Calculated properties

cubic CsK2Sb by r2SCAN+rVV10 => formation energy from the elements -0.59 eV/atom
Sr5C4S (Cm) by r2SCAN+rVV10 => formation energy from the elements -0.55 eV/atom
HfPt (Pnma) by r²SCAN => formation energy from the elements -1.20 eV/atom; vs measured: HfPt (Cmcm): formation enthalpy -226 kJ/mol (experimental value quoted from Gachon et al.)
Br2 H1 Sc1 (R3m) by r2SCAN+rVV10 => formation energy from the elements -1.53 eV/atom